[HSEsol] PtS₂₃Sc₂₄Te₁₂ (Pmm2, #25): calculated band gap = 1.5 eV
[DD-RSH-CAM] Al₂BaGe₂N₆Sr (Pmc2₁, #26): calculated band gap by DD-RSH-CAM = 3.82 eV
[r²SCAN, harmonic] Ti13Sn8N7 (R-3m): lowest optical phonon at Γ (negative if imaginary) by r2SCAN = 22 cm⁻¹, highest phonon at Γ without the LO shift by r2SCAN = 571 cm⁻¹, lowest phonon among the waves that double the cell (negative if imaginary) by r2SCAN = 12 cm⁻¹, most imaginary phonon (negative, or 0 if there is none) by r2SCAN = 0 cm⁻¹, top of the phonon spectrum by r2SCAN = 571 cm⁻¹, mean phonon frequency by r2SCAN = 265 cm⁻¹
[r2SCAN meta-GGA] CaO₉Zr₄ (C2/m, #12): density = 5.24 g/cm³, energy above competing phases = 102 meV/atom, cohesive energy = 7.19 eV/atom
[r²SCAN+U] CuMg₃₂O₄₀V₇ (P4/m, #83): shear modulus = 123 GPa, Young's modulus = 298 GPa
[PBEsol ΔSCF, scaled to measurement] Ca₂F₄LiLu₂NaO₈Si₂ (Fdd2, #43): estimated energy of Ce³⁺'s lowest 4f-5d absorption = 3.01 eV
[HSE06 hybrid DFT] RbClO₄ (rubidium perchlorate) (P-3m1, #164): calculated band gap = 7.7 eV
[r2SCAN meta-GGA] Si₂ON₂ (disilicon dinitride oxide) (Pbcn, #60): density = 2.80 g/cm³, energy above competing phases = -23 meV/atom, cohesive energy = 6.18 eV/atom; vs measured: Si2ON2 (sinoite, Cmc21): density 2.84 g/cm³ (calculated density)
[r²SCAN+rVV10] CdSb₂ (I4₁22, #98): elongation of the equilibrium shape = 1.16, flatness of the equilibrium shape = 1, share of the equilibrium shape on its main form of face = 63 %, mean surface energy of the equilibrium shape = 0.49 J/m², formation energy of a 5 nm particle = 0.087 eV per atom, sphericity of the equilibrium shape = 0.95
[HSE06 hybrid DFT] beta-sodium aluminum dioxide: calculated band gap = 5.7 eV
[RPBE] V3O2(BO3) (P21212), (001) surface: adsorption energy of H by RPBE = -0.71 eV
[r2SCAN meta-GGA] CSiTi₃ (Cmcm, #63): bulk modulus = 174 GPa
[r2SCAN meta-GGA] B₈Pb₂Sc₃Ta₂ (Pmmm, #47): volume = 13 Å³/atom
[r²SCAN+U+rVV10] CaNi₃O₇ (R-3, #148): formation energy = -1.2 eV/atom
[r2SCAN meta-GGA] BaPd4AlSi2 (P4/mmm), (103) surface: work function = 3.4 eV
[r2SCAN meta-GGA] CoPt₃ (Cmmm, #65): volume = 14 Å³/atom; vs measured: CoPt3 (Pm-3m): volume 14.06 Å³/atom (diffraction)
[r2SCAN meta-GGA] antifluorite AsRh₂, (1 0 0)-oriented surface: work function = 4.8 eV
[r²SCAN+rVV10] Pb2Ta2O7 (C2), (001) surface: surface energy = 0.6 J/m2
[r2SCAN meta-GGA] H₃KO₄Ti (R-3c, #167), (01-15)-oriented surface: surface energy = 0.3 J/m2
[r2SCAN meta-GGA] Ge₂Ir (I4₁/acd, #142), (1 1 2)-oriented surface: surface energy = 1.1 J/m2
[r²SCAN+rVV10] In2GeTe (P-4m2): net magnetic moment = 0.0 μB/atom
[r²SCAN+rVV10] Co₃Ga₁₃Rb₂ (Cmcm, #63): volume = 19 Å³/atom
[r2SCAN meta-GGA] Be2GeO4 (R-3), (21-31) surface: ionization energy = 7.8 eV
[r2SCAN meta-GGA] Al₁₂Ga (R-3, #148): net magnetic moment = 0.0 μB/atom